{"formula": "GeLi2PbS3Se", "sg": "Cm", "xc": "MS0", "mean atomic volume [Å³ per atom]": 22}
{"formula": "B2Cl3I3", "sg": "Pm", "case": "under 4.5 GPa pressure", "xc": "r2SCAN+D3(BJ)", "mean atomic volume [Å³ per atom]": 25}
{"formula": "In4GaP4As", "sg": "I-4m2", "case": "at 0.5 GPa", "xc": "PET-OMat-S (machine-learned potential)", "mean atomic volume [Å³ per atom]": 26}
{"formula": "C2CuN2Te2", "sg": "P-1", "xc": "r2SCAN+D3(BJ)", "mean atomic volume [Å³ per atom]": 21}
{"formula": "Ti4S5Te3", "sg": "P3m1", "case": "-1.2% uniaxial strain along [11-20]", "xc": "rVV10", "mean atomic volume [Å³ per atom]": 23}
{"formula": "CaO4Sr3", "sg": "Pm-3m", "case": "+0.5% strain applied along the [001] axis", "xc": "HSE06", "mean atomic volume [Å³ per atom]": 16}
{"formula": "Br6In2KY", "sg": "R3", "xc": "PET-OMat-S (machine-learned potential)", "mean atomic volume [Å³ per atom]": 40}
{"formula": "AlInScZr", "sg": "I4/mmm", "xc": "vdW-DF3-opt2", "mean atomic volume [Å³ per atom]": 20}
{"formula": "Ba2O9V3", "sg": "P21", "case": "-1% equibiaxial strain in (001)", "xc": "HSE12", "mean atomic volume [Å³ per atom]": 15, "experiment": "unstrained Ba2O9V3 (P21): volume = 14.70 Å³/atom (diffraction)"}
{"formula": "O8SSeTe2", "sg": "Cm", "case": "+1% equibiaxial strain in (010)", "xc": "PET-OMat-S (machine-learned potential)", "mean atomic volume [Å³ per atom]": 17}
{"formula": "O4SnZr", "sg": "Cmmm", "case": "under 2 GPa pressure", "xc": "rSCAN", "mean atomic volume [Å³ per atom]": 12}
{"formula": "Ga2Mg", "sg": "P-62m", "xc": "r2SCAN+SOC", "mean atomic volume [Å³ per atom]": 19, "experiment": "Ga2Mg (P63/mmc): volume = 19.01 Å³/atom (diffraction)"}
{"formula": "CaPb2SnTe4", "sg": "P2/m", "case": "+2.4% strain applied along the [001] axis", "xc": "PBEsol", "mean atomic volume [Å³ per atom]": 33}
{"formula": "AlGaW4", "sg": "Cmmm", "xc": "PET-MAD-S 1.6 (machine-learned potential)", "mean atomic volume [Å³ per atom]": 15}
{"formula": "Cd3MgS2Se2", "sg": "R3m", "case": "-1% equibiaxial strain in (0001)", "xc": "r2SCAN+SOC", "mean atomic volume [Å³ per atom]": 21}
{"formula": "CSiZr3", "sg": "Pm-3m", "xc": "LDA", "mean atomic volume [Å³ per atom]": 17}
{"formula": "Ba4PSb", "sg": "Cmcm", "xc": "r2SCAN", "mean atomic volume [Å³ per atom]": 40}
{"formula": "zinc-blende gallium(III) nitride", "sg": "F-43m", "case": "-1.2% equibiaxial strain in (110)", "xc": "PBEsol+D3(BJ)", "mean atomic volume [Å³ per atom]": 11, "experiment": "unstrained GaN (P63mc): volume = 11.52 Å³/atom (diffraction)"}
{"formula": "Br4CdNa2", "sg": "Cmmm", "xc": "PBEsol", "mean atomic volume [Å³ per atom]": 29}
{"formula": "Al2Mo3Ti6W", "sg": "I4mm", "xc": "r2SCAN", "mean atomic volume [Å³ per atom]": 16}
{"formula": "chalcopyrite silver aluminium sulfide", "case": "+2.4% equibiaxial strain in (110)", "xc": "HSE06", "mean atomic volume [Å³ per atom]": 22, "experiment": "unstrained AgAlS2 (I-42d): volume = 20.80 Å³/atom (diffraction)"}
{"formula": "Ba2C3", "sg": "Pnnm", "xc": "PBEsol+D3(BJ)", "mean atomic volume [Å³ per atom]": 22}
{"formula": "LaOSbTa", "sg": "P4/nmm", "xc": "TM", "mean atomic volume [Å³ per atom]": 21}
{"formula": "double perovskite barium indium tantalate", "xc": "MACE-MPA-0+D3(BJ) (machine-learned potential)", "mean atomic volume [Å³ per atom]": 15}